First-principles data

r²SCAN+U run on Co2F5 (Cc) finished: calculated energy band gap = 1.05 eV
hybrid DFT (HSE06) run on rhombohedral perovskite CeBaO3 finished: calculated energy band gap = 4.13 eV; vs expt.: CeBaO3 (Pnma): band gap 4.1 eV (optical absorption)